Nb4Au3 in P6/mmm (on the lattice of Nb4Cu3) was studied in r2SCAN+rVV10 (remark: doubtful), where its density of states within about 0.2 eV of the Fermi level equals 0.698 states/eV per atom.
MnRh2Al3 in P4/mmm, No. 123 was studied in HSE06 hybrid DFT, where its density of states within about 0.2 eV of the Fermi level equals 0.218 states/eV per atom, its spin polarisation near the Fermi level equals -29.10 %, its shear modulus (Hill average) equals 95.20 GPa, its Young's modulus (Hill average) equals 233.7 GPa, its elastic constant C11 equals 286.3 GPa and its elastic constant C12 equals 68.16 GPa.
Within DFT-LDA, A15 Mo3Ir (-2% uniaxial strain along [111]) is found to have a density of states within about 0.2 eV of the Fermi level of 1.136 states/eV per atom.
LuAl in Pm-3m (+1.6% uniaxial strain along [001], other dimensions held) was studied in HSE06 hybrid DFT, where its density of states within about 0.2 eV of the Fermi level equals 0.354 states/eV per atom, its mean Fermi velocity equals 8.049 10⁵ m/s, its energy relative to the unstrained cell equals 1.592 meV/atom and its uniaxial stress, positive in tension equals 1.547 GPa.
Within r2SCAN meta-GGA, Zr2PdAl3 in R-3m, No. 166 (+3% uniaxial strain along [1-100], other dimensions held) is found to have a density of states within about 0.2 eV of the Fermi level of 0.876 states/eV per atom, an energy relative to the unstrained cell of 11.32 meV/atom and a uniaxial stress, positive in tension of 6.707 GPa.
Zr2AuAg in Pmm2, No. 25 (on the lattice of Zr2AuZn) was studied in r2SCAN meta-GGA, where its density of states within about 0.2 eV of the Fermi level equals 1.021 states/eV per atom, its mean Fermi velocity equals 3.248 10⁵ m/s, its Drude plasma energy (mean over directions) equals 4.763 eV and its resistivity times mean free path, ρλ (mean over directions) equals 9.712 10⁻¹⁶ Ω m².
Within DFT (PBEsol), ScZrN in P-6m2, No. 187 is found to have a density of states within about 0.2 eV of the Fermi level of 0.364 states/eV per atom, a shear modulus (Hill average) of 68.48 GPa, a Young's modulus (Hill average) of 174.1 GPa, an elastic constant C11 of 293.1 GPa, an elastic constant C12 of 82.03 GPa and an elastic constant C13 of 44.85 GPa.
TiNb2Pt in Ama2, No. 40 was studied in HISS, where its density of states within about 0.2 eV of the Fermi level equals 0.424 states/eV per atom.
Within WC, TaPd2Ni in P4/mmm, No. 123 is found to have a density of states within about 0.2 eV of the Fermi level of 1.698 states/eV per atom, a mean Fermi velocity of 1.830 10⁵ m/s, a largest spin moment on one atom of 0.000 μB and a spin polarisation near the Fermi level of 16.52 %.
C54 TiGe2 in Fddd, No. 70 was studied in DFT-LDA, where its density of states within about 0.2 eV of the Fermi level equals 0.349 states/eV per atom.
Within DFT-LDA, CoAl4 in I4/mmm, No. 139 is found to have a density of states within about 0.2 eV of the Fermi level of 0.423 states/eV per atom.
MgIrZn2 in P4/mmm, No. 123 was studied in DFT-LDA, where its density of states within about 0.2 eV of the Fermi level equals 0.409 states/eV per atom and its mean Fermi velocity equals 6.662 10⁵ m/s.
NiBi2 in C2/m, No. 12 (at 1 GPa) was studied in HSEsol, where its density of states within about 0.2 eV of the Fermi level equals 0.354 states/eV per atom.
Cu3Zn2Al in Cmmm was studied in r2SCAN meta-GGA, where its density of states within about 0.2 eV of the Fermi level equals 0.192 states/eV per atom.
InGa2AlN2Sb2 in Pm was studied in MGGAC, where its density of states within about 0.2 eV of the Fermi level equals 0.260 states/eV per atom.
Within r2SCAN meta-GGA, Ni2PtPd in P4/mmm, No. 123 is found to have a density of states within about 0.2 eV of the Fermi level of 1.146 states/eV per atom, a mean Fermi velocity of 3.231 10⁵ m/s, a spin polarisation near the Fermi level of -70.01 % and a largest spin moment on one atom of 0.943 μB.
Within DFT-LDA, Mg3TiIr4 in P4/mmm, No. 123 is found to have a density of states within about 0.2 eV of the Fermi level of 0.411 states/eV per atom.
Within r2SCAN+SOC, L12 Fe3Pt in Pm-3m, No. 221 is found to have a density of states within about 0.2 eV of the Fermi level of 0.967 states/eV per atom, a largest spin moment on one atom of 3.058 μB and a largest orbital moment on one atom, in size of 0.087 μB. In the lab, it shows an ordered moment of 2.7 μB (for Fe).
Within HSE06 hybrid DFT, NbPtIr4 in F-43m, No. 216 is found to have a density of states within about 0.2 eV of the Fermi level of 0.811 states/eV per atom.
Within r2SCAN meta-GGA, HfTaNbC2 in Imm2, No. 44 (+1% biaxial strain in the (001) plane) is found to have a density of states within about 0.2 eV of the Fermi level of 0.302 states/eV per atom, an energy relative to the unstrained cell of 4.530 meV/atom and a mean in-plane stress, positive in tension of 5.113 GPa.
Within HSE06 hybrid DFT, L11 PtCu (+3% biaxial strain in the (11-20) plane) is found to have a density of states within about 0.2 eV of the Fermi level of 0.315 states/eV per atom, a mean Fermi velocity of 10.44 10⁵ m/s, an energy relative to the unstrained cell of 27.68 meV/atom and a mean in-plane stress, positive in tension of 10.28 GPa.
Within GAM, Nb2GaC MAX phase in P63/mmc (+0.8% biaxial strain in the (10-10) plane) is found to have a density of states within about 0.2 eV of the Fermi level of 0.408 states/eV per atom, an energy relative to the unstrained cell of 1.793 meV/atom and a mean in-plane stress, positive in tension of 2.804 GPa.
Within rev-vdW-DF2, Ta2TiC3 in Immm, No. 71 is found to have a density of states within about 0.2 eV of the Fermi level of 0.309 states/eV per atom.
TaNbPdNi in P4mm was studied in AM05, where its density of states within about 0.2 eV of the Fermi level equals 0.632 states/eV per atom and its mean Fermi velocity equals 3.775 10⁵ m/s.
Within DFT (PBEsol), HfTiVN3 in P3m1 (+1.6% biaxial strain in the (0001) plane, other dimensions held) is found to have a density of states within about 0.2 eV of the Fermi level of 0.522 states/eV per atom, an energy relative to the unstrained cell of 9.878 meV/atom and a mean in-plane stress, positive in tension of 9.661 GPa.
PtCuAl in P-3m1, No. 164 was studied in r2SCAN-L, where its density of states within about 0.2 eV of the Fermi level equals 0.305 states/eV per atom.
NbCu5 in F-43m, No. 216 (on the lattice of ZrCu5) was studied in HSE06 hybrid DFT, where its density of states within about 0.2 eV of the Fermi level equals 0.367 states/eV per atom.
Within vdW-DF-cx, MgIr3 in Imm2, No. 44 (-0.75% biaxial strain in the (001) plane) is found to have a density of states within about 0.2 eV of the Fermi level of 0.470 states/eV per atom, a mean Fermi velocity of 5.560 10⁵ m/s, an energy relative to the unstrained cell of 2.630 meV/atom and a mean in-plane stress, positive in tension of -3.930 GPa.
Within LDA (VWN), TiVMo6 in P4/mmm is found to have a density of states within about 0.2 eV of the Fermi level of 0.607 states/eV per atom.
Within HSE06 hybrid DFT, BiCuO4 in Cmmm, No. 65 (-1% biaxial strain in the (001) plane) is found to have a density of states within about 0.2 eV of the Fermi level of 0.206 states/eV per atom, an energy relative to the unstrained cell of 1.673 meV/atom and a mean in-plane stress, positive in tension of -2.603 GPa.
Within DFT-LDA, Nb2MoRu4Rh in P4/mmm, No. 123 is found to have a density of states within about 0.2 eV of the Fermi level of 1.060 states/eV per atom.
AlB3P2Sb2 in Cmm2, No. 35 was studied in DFT-LDA, where its density of states within about 0.2 eV of the Fermi level equals 0.030 states/eV per atom, its shear modulus (Hill average) equals 76.52 GPa, its Young's modulus (Hill average) equals 185.8 GPa, its Poisson's ratio (Hill average) equals 0.214, its Vickers hardness (empirical estimate) equals 11.55 GPa and its longitudinal speed of sound in a polycrystal equals 6.752 km/s.